First-principles data

| crystal | space group | system | measured | functional | remark | result |
|---|---|---|---|---|---|---|
| In$_{7}$P$_{5}$As$_{2}$ | R3m, rhombohedral | biaxial ε$_{∥}$ = +1.5%, (0001) plane | - | GFN1-xTB (tight binding) | - | cell volume per atom 27 Å³/atom |
| TiSrO$_{3}$ | Amm2, orthorhombic | - | TiSrO3 (Pm-3m): electronic permittivity 6.1 (refractive index squared), refractive index 2.2907 (at 1400 nm) | PBE | - | wavenumber of the lowest-lying optical phonon at the Brillouin zone centre (negative if imaginary) -43.57 cm-1; average ε$_{∞}$ 5.923; n$_{avg}$ (long-wavelength limit, mean over directions) 2.434 |
| AlSc$_{5}$N$_{6}$ | C2/m, monoclinic | +1% strain applied along the [100] axis | - | SevenNet-0+D3(BJ) (machine-learned potential) | - | E$_{strain}$ 1.028 meV/atom; stress along the uniaxial loading direction (positive for tension) 3.080 GPa |
| NiFe | Pm-3m, cubic | - | - | PBE | - | formation enthalpy 0.1 eV atom⁻¹ |
| Ni$_{4}$Pt | R-3m, rhombohedral | biaxial ε$_{∥}$ = +2%, (0001) plane | - | PET-OMat-S (machine-learned potential) | - | cell volume per atom 12 Å³/atom |
| Sn$_{2}$Hg$_{2}$Ca$_{3}$Sr | P-4m2, tetragonal | -1.5% strain applied along the [001] axis | - | PBE | - | ⟨ε$_{⊥}$⟩ 0.264 % |
| cuprite-type Ag$_{2}$O | - | (001)-plane biaxial strain: -1.5%, cell clamped out of plane | - | PBEsol | - | wavenumber of the lowest-lying optical phonon at the Brillouin zone centre (negative if imaginary) 42.64 cm-1 |
| GeSnBr$_{2}$I$_{2}$ | R3m, rhombohedral | -1.2% strain applied along the [1-100] axis | - | rev-vdW-DF2 | - | ⟨ε$_{⊥}$⟩ 0.361 % |
| Sn$_{2}$ScSrSi$_{2}$ | Amm2, orthorhombic | biaxial ε$_{∥}$ = -1%, (001) plane | - | LDA | doubtful | E$_{strain}$ 1.647 meV/atom |
| antifluorite K$_{2}$Se | - | - | volume 37.69 Å³/atom (diffraction) | r2SCAN | - | cell volume per atom 38 Å³/atom |
| KCuTiN2 | P-4m2 | - | - | TPSS | - | reciprocal of the direction-averaged inverse hole effective mass 1.584 m_0 |
| Zn6S2Se3Te | P3m1 | - | - | PET-MAD-S 1.6 (machine-learned potential) | - | bulk elastic modulus 62 GPa |
| Mg2CdZnO4 | Pm | - | - | revPBE+D3(BJ) | - | electron effective mass m* 0.26 m_0 |
| BiLi$_{2}$AsF$_{12}$ | P-1, triclinic | +1% strain applied along the [001] axis | - | SevenNet-l3i5 (machine-learned potential) | - | cell volume per atom 14 Å³/atom |
| GeSnS$_{3}$Se | P3m1, trigonal | biaxial ε$_{∥}$ = -3%, (0001) plane | - | r2SCAN+D3(BJ) | - | cell volume per atom 21 Å³/atom |
| cubic perovskite SnPbO$_{3}$ | - | - | SnPbO3 (Fd-3m): band gap 2.8 eV (powder, UV-vis diffuse reflectance) | GW (G₀W₀@PBE) | - | computed lowest direct band-gap energy E$_{dir}$ 3.776 eV |
| CrTiNbN3 | P3m1 | -3% biaxial strain in the (0001) plane, other dimensions held | - | PBE | - | computed band gap 0.0 eV |
| WTiO4 | Pmn21 | -2% biaxial strain in the (001) plane | - | PBEsol | - | mean density of states in a window of roughly ±0.4 eV centred on E$_{F}$ 0.414 states/eV per atom; E$_{strain}$ 8.246 meV/atom; mean biaxial stress (tension positive) -5.860 GPa |
| W$_{3}$V | Cmmm, orthorhombic | - | - | PET-OMat-S (machine-learned potential) | without LO-TO splitting | ω$_{max}$(Γ) 269 cm-1 |
| In3GaSe3S | P3m1 | +1% biaxial strain in the (0001) plane | - | HSE06 | - | computed lowest direct band-gap energy E$_{dir}$ 1.044 eV |
| Au$_{2}$RbCsO$_{4}$ | Amm2, orthorhombic | - | - | PBEsol | doubtful | unit-cell parameter a 6.047 Å; average nearest-neighbour interatomic distance 2.218 Å |
| Pb$_{2}$CGe | Cm, monoclinic | (100)-plane biaxial strain: -3%, cell clamped out of plane | - | PBEsol | - | mean biaxial stress (tension positive) -3.946 GPa |
| GeSiO$_{4}$ | Cmmm, orthorhombic | +1.6% strain applied along the [100] axis | - | PBE | - | electron effective mass m* 0.34 m_0 |
| TiHf$_{2}$C$_{2}$O | I4/mmm, tetragonal | - | - | SevenNet-0 (machine-learned potential) | - | cell volume per atom 12 Å³/atom |